Computed values

Crystal; Space group; System; Theory; Cell volume per atom [Å3/atom]; expt.
Pb₂SnS₂Te; P-3m1, no. 164; -; DFT-PBEsol; 27.3; -
Ga₂SnTe (gallium tin telluride); I-42d, no. 122; -; DFT-r2SCAN; 29.9; -
LiMg3Hf4Co6; Pm; -; DFT-PBEsol; 15.4; -
Fe₃Pd₂Pt₄Ni₃ intermetallic; P2/m, no. 10; -; DFT-PBEsol; 13.1; -
MnFeRhGe (manganese iron rhodium germanide); F-43m, no. 216; -; PET-OMat-S (machine-learned potential); 12.8; -
C₄₆H₂₆Br₆N₈O₁₂; P-1, no. 2; under 1.5 GPa; SevenNet-l3i5+D3(BJ) (machine-learned potential); 10.1; -
LaAu₃O₄ (lanthanum gold oxide); Pm-3n, no. 223; -; HSEsol; 14.2; -
calcium dihydride; Fm-3m, no. 225; under biaxial strain of -1% in the (001) plane; DFT-r2SCAN; 13.1; unstrained CaH2 (Pnma): volume = 11.98 Å³/atom (diffraction)
Ag₄Au₄Al intermetallic; Cm, no. 8; under biaxial strain of +2% in the (001) plane; PET-MAD-S 1.6 (machine-learned potential); 17.4; -
Ti₅Au intermetallic; C2/m, no. 12; -; DFT-PBEsol; 16.2; -
InAl₂ intermetallic; I4/mmm, no. 139; -; DFT-r2SCAN; 19.4; -
Cd5BeSe4Te2; P3m1; -; PET-OMat-S+D3(BJ) (machine-learned potential); 28.6; -
BaSrZr2O6; Imm2; -1% uniaxial strain along [100]; PET-MAD-S 1.6 (machine-learned potential); 14.3; -
Ca₂MnCl₆ (calcium manganese chloride); R-3, no. 148; -; BEEF-vdW; 28.2; -
C₆H₃Cl₃; C2/c, no. 15; -; rVV10; 14.1; -
HfZrTi₂N₄ (hafnium zirconium titanium nitride); R3m, no. 160; -; PET-OMat-S (machine-learned potential); 10.8; -
Hf₅ZrC₂P₂; Amm2, no. 38; -; DFT-HSE06; 16.0; -
PdCuSn4; P4/mmm; +1.5% uniaxial strain along [001]; PET-OMat-S (machine-learned potential); 23.2; -
rock salt zirconium(IV) carbide; -; -; MACE-MPA-0 (machine-learned potential); 13.2; volume = 12.98 Å³/atom (298 K, diffraction)
niobium monoarsenide; I4₁md, no. 109; -; BEEF-vdW; 17.8; volume = 17.39 Å³/atom (diffraction)
CrCo2; Pnma; -; DFT-r2SCAN; 10.3; -
bismuth selenide chloride; P2₁/m, no. 11; -; r²SCAN+rVV10; 29.9; -
ZrMn4In; F-43m; spins parallel; DFT-PBEsol; 13.5; -
Ta₂Ru₂SiGe; Pm, no. 6; -; DFT-r2SCAN; 15.1; -
Ti6MnCo; I4/mmm; at 6 GPa; DFT-PBEsol; 14.0; -
Cd3HgS3Se; Amm2; -; PBEsol+U; 25.8; -
CuAgSi₄P₆; Cm, no. 8; -; SevenNet-0 (machine-learned potential); 18.8; -
WTiTa2O8; Cm; -; DFT-r2SCAN; 12.8; -
Mo₂Re₂S₅Te₃; P3m1, no. 156; -; HSE06+D3(BJ); 18.7; -
TiTaO₄ (titanium tantalum oxide); P2₁2₁2, no. 18; -; DFT-PBEsol; 11.0; -
InAl₅As₃P₃; P3m1, no. 156; uniaxial [11-20] strain of -2.25%; DFT-PBEsol; 22.2; -
InBPSb; P222₁, no. 17; -; DFT-r2SCAN; 21.4; -